| Crystal | Space group | Case | observed | Method | Remark | Calculated energy gap [eV] |
|---|---|---|---|---|---|---|
| ordered Ta₀.₂₅Nb₀.₇₅N | R3̄m | - | - | optB88-vdW | - | 0.00 |
| germanium monosulfide (GeS) | - | ultrathin sheet | - | rev-vdW-DF2 | - | 1.77 |
| NaCd₄As₃ | R3̄m | - | - | GGA-PBEsol | - | 0.00 |
| ordered Cd₀.₂₅Zn₀.₇₅S | P3m1 | -1.5% biaxial strain in the (0001) plane | Cd0.25Zn0.75S (alloy, P63mc): band gap = 3.2 eV (film, optical absorption) | PBE0@PBE | - | 3.21 |
| AgCuH₂O₂ | P4̄m2 | - | - | DFT-LDA | - | 0.00 |
| YGaN₂ | R3̄m | - | - | GW (G0W0 from PBE) | - | 2.25 |
| Al₅B₂As₇ | R3m | - | - | HSE06 hybrid DFT | - | 1.17 |
| Ti₂Si | R3̄m | - | - | r2SCAN meta-GGA | - | 0.00 |
| BiSb₃SeTe₅ | Cm | +2.4% biaxial strain in the (010) plane | - | HSE06@PBE | doubtful: the gap is so narrow that the bands may be crossed or inverted | 0.05 |
| Y₂GeSiO₇ | Cm | - | - | GW (G0W0 from PBE) | - | 6.52 |
| LiSnN | P6₃mc | - | - | HSE06@PBE | - | 1.36 |
| corundum-type indium oxide | R3̄c | +1% biaxial strain in the (0001) plane | unstrained In2O3 (corundum (α), R-3c): optical gap = 3.7 eV | HSE06@PBE | - | 2.27 |
| CuAs2 | Pnnm | - | - | GGA-PBE | - | 0.00 |
| HfV2MoN4 | P2/m | -2.4% biaxial strain in the (001) plane, other dimensions held | - | DFT-LDA | - | 0.00 |
| HfSnO4 | P-3m1 | - | - | HSEsol | - | 3.71 |
| 6H-silicon carbide | P6₃mc | -1.5% uniaxial strain along [0001] | unstrained SiC (6H, P63mc): band gap = 3.03 eV (0 K, indirect) | HSE06 hybrid DFT | - | 2.86 |